DFT results

Compound & Symmetry & Case & expt. & Method & Volume [Å³/atom] \\
\hline
Ba3Sr3P3I2Cl & Cm & - & - & PBEsol & 34.6 \\
MoSbBi & I4/mmm & at 2 GPa & - & r2SCAN+D3(BJ) & 24.2 \\
K4CdAs2 & R-3m & - & volume 38.42 Å³/atom (diffraction) & LAK & 39.0 \\
SiTeS4 & P2/m & - & - & PET-MAD-S 1.6+D3(BJ) (machine-learned potential) & 21.3 \\
NaLiCdO2 & P3m1 & -3% isotropic strain within the (11-20) plane & - & r2SCAN & 11.9 \\
Ba2SrMn2O8 & R-3m & - & - & r2SCAN+rVV10 & 14.8 \\
VCu2 & Cmcm & - & - & MACE-MPA-0 (machine-learned potential) & 12.5 \\
CsBrF2 & R-3m & +1.5% isotropic strain within the (0001) plane & - & r2SCAN+D3(BJ) & 23.5 \\